## orthorhombic GeSiO4 (Cmmm)
GGA-PBEsol results
largest Si–ligand distance in the first coordination shell: 1.799 Å

## tetragonal AlLi (P4/mmm)
revPBE results
ΔEf: -0.08 eV/atom
observed: AlLi (Fd-3m): formation enthalpy = -48.6 kJ/mol (experimental value quoted from Barin's thermochemical tables)

## rhombohedral In4Se3S (R3m)
PBEsol+D3 results
ΔEf: -0.55 eV/atom

## MoTiWS6, free-standing 2D crystal, uniaxially strained in-plane by +0.5%, normal to a shortest lattice vector
GGA-PBE results
E_strain: 0.226 meV per atom
uniaxial stress as force per unit width (positive for tension): 0.546 N/m